Relaxed structures from a DFT study of Pt on Dy's site in Dy2O3 (Ia-3)

They can include metastable forms and reference structures, such as a clean host or a free molecule. Learned potentials proposed many of the starting structures, and made any amorphous part.

A periodic cell (Dy31O48Pt, charge -1), relaxed in DD-RSH-CAM:
80
Lattice="0 0 -10.5989 0 10.5989 0 10.5989 0 0" pbc="T T T"
Dy 5.283 5.325 -10.59
Dy 10.576 5.284 -10.591
Dy 5.244 0.007 -10.507
O 3.974 1.545 -9.775
O 6.8 3.961 -9.571
O 1.47 6.681 -9.558
O 9.112 9.235 -9.567
O 9.542 1.508 -9.246
O 1.038 3.792 -9.232
O 6.332 6.847 -9.213
O 1.314 9.705 -9.212
O 6.694 1.029 -9.075
O 3.911 4.311 -9.105
O 9.24 6.381 -9.094
O 4.004 9.027 -9.04
Dy 5.264 2.631 -8.31
Dy 0.035 7.99 -8.287
Dy 2.288 5.291 -7.958
Dy 8.311 10.59 -7.953
Dy 7.626 5.304 -7.948
Pt 2.636 9.878 -7.745
Dy 0.076 2.55 -7.627
Dy 5.284 7.956 -7.551
O 9.283 4.193 -6.858
O 1.483 0.741 -6.804
O 3.905 6.347 -6.788
O 6.701 9.546 -6.804
O 6.416 3.856 -6.7
O 1.016 6.748 -6.68
O 9.539 9.065 -6.668
O 4.491 1.748 -6.495
O 1.521 3.835 -6.372
O 9.166 1.344 -6.349
O 6.78 6.667 -6.331
O 3.881 9.289 -6.197
Dy 5.353 0.082 -5.346
Dy 2.719 2.225 -5.347
Dy 7.958 2.976 -5.335
Dy 0.011 5.253 -5.325
Dy 5.279 5.251 -5.321
Dy 2.631 7.624 -5.326
Dy 7.94 8.276 -5.287
Dy 0.034 10.525 -5.294
O 9.107 6.635 -4.276
O 6.857 1.39 -4.211
O 3.78 3.901 -4.245
O 1.5 9.191 -4.207
O 1.044 1.466 -3.955
O 9.536 3.795 -3.953
O 4.249 6.792 -3.944
O 6.351 9.11 -3.924
O 3.949 1.019 -3.768
O 6.663 4.242 -3.817
O 1.372 6.326 -3.841
O 9.221 9.51 -3.78
Dy 5.3 2.637 -2.975
Dy 10.595 7.914 -2.997
Dy 2.992 5.303 -2.668
Dy 8.271 5.29 -2.663
Dy 2.316 0 -2.646
Dy 7.59 10.583 -2.63
Dy 0 2.658 -2.346
Dy 5.284 7.966 -2.316
O 9.199 1.087 -1.531
O 1.347 4.283 -1.524
O 6.661 6.356 -1.506
O 4.267 3.853 -1.395
O 9.54 6.779 -1.377
O 1.009 9.102 -1.388
O 3.91 9.541 -1.437
O 6.317 1.456 -1.343
O 1.478 1.398 -1.092
O 9.087 3.926 -1.061
O 3.782 6.694 -1.051
O 6.774 9.213 -1.023
Dy 10.567 0.043 -0.062
Dy 7.918 2.313 0
Dy 2.667 3.001 -0.022
Dy 7.949 7.615 0.001
Dy 2.594 8.294 -0.015

A periodic cell (Dy31O48Pt, charge -2, net moment 1 μB), relaxed in DD-RSH-CAM:
80
Lattice="0 0 -10.5989 0 10.5989 0 10.5989 0 0" pbc="T T T"
Dy 5.285 5.333 -10.587
Dy 2.659 8.322 -10.583
Dy 5.27 10.595 -10.543
O 3.986 1.54 -9.802
O 6.798 3.947 -9.579
O 1.496 6.684 -9.574
O 9.104 9.232 -9.569
O 4.338 8.948 -9.302
O 9.55 1.509 -9.248
O 1.042 3.809 -9.242
O 6.38 6.793 -9.208
O 1.307 9.631 -9.189
O 6.707 1.038 -9.097
O 3.914 4.303 -9.109
O 9.253 6.36 -9.109
Dy 5.262 2.615 -8.324
Dy 0.047 7.983 -8.281
Dy 8.306 0 -7.961
Dy 2.29 5.303 -7.962
Dy 7.624 5.303 -7.956
Dy 0.049 2.598 -7.622
Dy 5.283 7.977 -7.591
Pt 2.565 9.694 -7.615
O 1.374 1.018 -6.779
O 9.259 4.226 -6.819
O 3.908 6.34 -6.806
O 6.698 9.56 -6.813
O 6.4 3.857 -6.706
O 0.985 6.72 -6.679
O 9.535 9.079 -6.68
O 4.472 1.737 -6.512
O 9.115 1.355 -6.354
O 1.517 3.903 -6.359
O 6.792 6.677 -6.342
O 3.92 9.207 -6.14
Dy 5.334 0.083 -5.354
Dy 2.69 2.255 -5.368
Dy 0.065 10.556 -5.35
Dy 7.945 2.987 -5.335
Dy 0.003 5.26 -5.307
Dy 5.281 5.277 -5.331
Dy 2.609 7.614 -5.344
Dy 7.942 8.292 -5.299
O 3.786 3.928 -4.255
O 9.097 6.655 -4.262
O 6.838 1.398 -4.227
O 1.495 9.202 -4.218
O 1.043 1.475 -3.938
O 9.527 3.791 -3.936
O 4.251 6.796 -3.948
O 6.363 9.121 -3.935
O 3.939 1.04 -3.786
O 6.662 4.257 -3.819
O 1.361 6.342 -3.821
O 9.235 9.539 -3.807
Dy 5.293 2.648 -2.989
Dy 10.594 7.947 -2.995
Dy 2.313 0.007 -2.658
Dy 2.997 5.313 -2.672
Dy 8.273 5.299 -2.66
Dy 7.611 10.598 -2.652
Dy 0.007 2.652 -2.337
Dy 5.293 7.973 -2.331
O 9.222 1.074 -1.521
O 1.357 4.278 -1.534
O 6.663 6.354 -1.506
O 3.923 9.557 -1.504
O 6.361 1.491 -1.383
O 4.268 3.857 -1.398
O 9.542 6.792 -1.381
O 1.031 9.11 -1.386
O 1.485 1.395 -1.078
O 9.098 3.935 -1.06
O 3.789 6.694 -1.066
O 6.813 9.217 -1.067
Dy 10.594 0.029 -0.032
Dy 7.931 2.315 -0.008
Dy 2.672 3 -0.022
Dy 10.598 5.303 -0.006
Dy 7.949 7.615 0.001

A periodic cell (Dy31O48Pt, charge -3), relaxed in DD-RSH-CAM with forces of up to 0.11 eV/Å left:
80
Lattice="0 0 -10.5989 0 10.5989 0 10.5989 0 0" pbc="T T T"
Dy 0.021 0.016 -10.595
Dy 5.283 5.333 -10.578
Dy 7.929 7.623 -10.579
Dy 2.731 8.352 -10.505
O 3.994 1.528 -9.818
O 6.796 3.932 -9.575
O 1.5 6.679 -9.598
O 9.108 9.229 -9.565
O 4.652 8.851 -9.539
O 9.552 1.509 -9.242
O 1.035 3.824 -9.246
O 6.396 6.739 -9.194
O 6.714 1.055 -9.111
O 3.908 4.295 -9.106
O 9.251 6.341 -9.112
O 1.328 9.604 -9.148
Dy 5.251 2.605 -8.324
Dy 0.057 7.971 -8.267
Dy 2.282 5.318 -7.959
Dy 8.291 10.597 -7.963
Dy 7.608 5.306 -7.947
Dy 0.009 2.653 -7.617
Dy 5.226 7.998 -7.634
Pt 2.556 9.429 -7.584
O 9.228 4.249 -6.778
O 3.907 6.294 -6.793
O 6.668 9.569 -6.826
O 1.298 1.215 -6.735
O 6.386 3.851 -6.698
O 0.931 6.683 -6.668
O 9.514 9.08 -6.695
O 4.449 1.733 -6.514
O 9.077 1.351 -6.358
O 1.51 3.965 -6.338
O 6.775 6.691 -6.345
O 3.917 9.156 -6.112
Dy 5.296 0.073 -5.356
Dy 2.665 2.289 -5.372
Dy 2.58 7.589 -5.353
Dy 0.126 10.546 -5.425
Dy 7.933 2.982 -5.327
Dy 5.279 5.297 -5.325
Dy 10.584 5.262 -5.278
Dy 7.929 8.303 -5.314
O 6.809 1.397 -4.247
O 3.785 3.949 -4.24
O 9.075 6.669 -4.242
O 1.493 9.193 -4.204
O 1.041 1.466 -3.923
O 9.511 3.78 -3.916
O 4.251 6.802 -3.933
O 6.361 9.129 -3.942
O 3.922 1.053 -3.787
O 6.66 4.261 -3.81
O 1.339 6.343 -3.792
O 9.251 9.554 -3.84
Dy 5.285 2.655 -2.999
Dy 10.588 7.97 -2.978
Dy 2.302 -0.001 -2.656
Dy 7.643 0.014 -2.69
Dy 2.995 5.33 -2.658
Dy 8.266 5.302 -2.648
Dy 0.009 2.637 -2.331
Dy 5.29 7.988 -2.321
O 9.246 1.057 -1.506
O 1.36 4.266 -1.535
O 6.655 6.356 -1.496
O 3.929 9.582 -1.533
O 6.406 1.524 -1.418
O 4.262 3.852 -1.393
O 9.521 6.806 -1.372
O 1.05 9.105 -1.358
O 1.489 1.391 -1.061
O 9.104 3.939 -1.056
O 3.787 6.694 -1.057
O 6.871 9.232 -1.126
Dy 5.319 0.02 -0.004
Dy 7.949 2.32 -0.01
Dy 2.669 2.999 -0.01
Dy 0.007 5.323 -0.016

A periodic cell (Dy31O48Pt, charge +3, net moment 2 μB), relaxed in HSE06:
80
Lattice="0 0 -10.5989 0 10.5989 0 10.5989 0 0" pbc="T T T"
Dy 7.973 7.63 -10.591
Dy 2.686 8.31 -10.588
O 6.787 3.935 -9.534
O 1.507 6.723 -9.539
O 9.189 9.247 -9.549
O 3.333 1.237 -9.315
O 9.545 1.504 -9.227
O 1.017 3.853 -9.241
O 6.295 6.852 -9.239
O 6.629 1.065 -9.107
O 3.918 4.177 -9.1
O 9.217 6.377 -9.078
O 4.21 9.37 -9.06
O 1.576 9.653 -8.941
Dy 5.328 2.673 -8.26
Dy 0.015 7.938 -8.26
Pt 2.979 0.002 -7.953
Dy 8.293 0 -7.951
Dy 2.311 5.3 -7.951
Dy 7.623 5.298 -7.951
Dy 0.015 2.661 -7.644
Dy 5.329 7.924 -7.644
O 1.577 0.955 -6.967
O 4.21 1.226 -6.842
O 9.217 4.222 -6.823
O 3.918 6.422 -6.801
O 6.628 9.533 -6.797
O 6.294 3.746 -6.663
O 1.016 6.747 -6.661
O 9.544 9.095 -6.676
O 3.315 9.363 -6.593
O 9.19 1.351 -6.353
O 1.508 3.878 -6.364
O 6.788 6.664 -6.369
Dy 5.386 0.007 -5.258
Dy 2.686 2.29 -5.316
Dy 7.973 2.969 -5.313
Dy 5.301 5.313 -5.291
Dy 10.583 5.26 -5.296
Dy 2.567 7.538 -5.269
Dy 7.967 8.261 -5.301
Dy 0.024 10.538 -5.302
O 6.801 1.339 -4.289
O 3.802 3.914 -4.279
O 9.116 6.666 -4.25
O 1.538 9.209 -4.228
O 1.083 1.499 -4.002
O 3.959 1.029 -3.85
O 9.538 3.779 -3.937
O 4.244 6.816 -3.936
O 6.354 9.096 -3.926
O 6.672 4.247 -3.82
O 1.367 6.325 -3.806
O 9.265 9.562 -3.818
Dy 5.304 2.664 -2.997
Dy 0.005 7.941 -2.959
Dy 2.342 0.001 -2.652
Dy 3.001 5.298 -2.652
Dy 8.282 5.3 -2.652
Dy 7.65 10.597 -2.651
Dy 0.006 2.658 -2.345
Dy 5.305 7.934 -2.306
O 9.264 1.038 -1.487
O 1.367 4.274 -1.497
O 6.671 6.352 -1.482
O 3.959 9.569 -1.454
O 6.354 1.504 -1.377
O 4.244 3.783 -1.367
O 9.538 6.82 -1.367
O 1.083 9.1 -1.304
O 1.537 1.391 -1.076
O 9.116 3.934 -1.054
O 3.801 6.684 -1.025
O 6.8 9.26 -1.014
Dy 0.023 0.06 -0.004
Dy 7.968 2.337 -0.002
Dy 2.568 3.059 -0.034
Dy 5.299 5.286 -0.012
Dy 10.583 5.338 -0.008
Dy 5.383 10.594 -0.044

A periodic cell (Dy31O48Pt, charge +3, net moment 2 μB), relaxed in DD-RSH-CAM with forces of up to 0.11 eV/Å left:
80
Lattice="0 0 -10.5989 0 10.5989 0 10.5989 0 0" pbc="T T T"
Dy 0.037 0.045 -10.576
Dy 2.673 8.317 -10.57
O 6.8 3.929 -9.521
O 1.513 6.712 -9.539
O 9.178 9.243 -9.544
O 3.24 1.196 -9.408
O 6.325 6.834 -9.251
O 9.534 1.5 -9.226
O 1.022 3.873 -9.24
O 6.618 1.069 -9.103
O 3.93 4.148 -9.091
O 9.226 6.378 -9.092
O 4.191 9.375 -9.02
O 1.524 9.609 -8.959
Dy 5.365 2.687 -8.227
Dy 0.029 7.944 -8.249
Pt 2.935 0.003 -7.969
Dy 8.294 0 -7.951
Dy 7.658 5.297 -7.953
Dy 2.315 5.303 -7.949
Dy 0.027 2.656 -7.655
Dy 5.381 7.905 -7.681
O 1.525 1.011 -6.973
O 4.197 1.2 -6.878
O 9.222 4.221 -6.805
O 3.929 6.473 -6.809
O 6.62 9.527 -6.796
O 6.316 3.755 -6.652
O 1.015 6.728 -6.659
O 9.54 9.102 -6.676
O 3.095 9.388 -6.531
O 9.177 1.354 -6.355
O 1.514 3.894 -6.361
O 6.805 6.662 -6.382
Dy 5.401 0.027 -5.257
Dy 2.675 2.28 -5.342
Dy 7.99 2.97 -5.301
Dy 5.317 5.32 -5.287
Dy 10.582 5.252 -5.292
Dy 7.973 8.267 -5.297
Dy 0.041 10.556 -5.328
Dy 2.558 7.496 -5.247
O 6.802 1.346 -4.282
O 3.814 3.914 -4.293
O 1.566 9.216 -4.255
O 9.116 6.668 -4.247
O 1.092 1.494 -3.985
O 3.962 1.032 -3.866
O 9.543 3.775 -3.921
O 4.252 6.799 -3.924
O 6.351 9.107 -3.927
O 6.673 4.249 -3.821
O 1.359 6.32 -3.792
O 9.271 9.564 -3.826
Dy 5.303 2.663 -3
Dy 0.008 7.951 -2.964
Dy 2.35 0.003 -2.651
Dy 3.007 5.299 -2.652
Dy 7.662 0 -2.648
Dy 8.288 5.298 -2.65
Dy 0.009 2.651 -2.337
Dy 5.305 7.935 -2.302
O 9.273 1.037 -1.481
O 1.364 4.278 -1.506
O 6.676 6.352 -1.483
O 6.349 1.49 -1.376
O 4.249 3.798 -1.377
O 9.545 6.823 -1.379
O 3.96 9.567 -1.439
O 1.088 9.109 -1.322
O 9.118 3.932 -1.051
O 1.566 1.389 -1.039
O 3.814 6.683 -1.012
O 6.801 9.252 -1.018
Dy 7.969 2.332 -0.007
Dy 2.563 3.104 -0.048
Dy 5.317 5.277 -0.016
Dy 10.584 5.347 -0.01
Dy 7.991 7.628 -0.002
Dy 5.39 10.578 -0.038
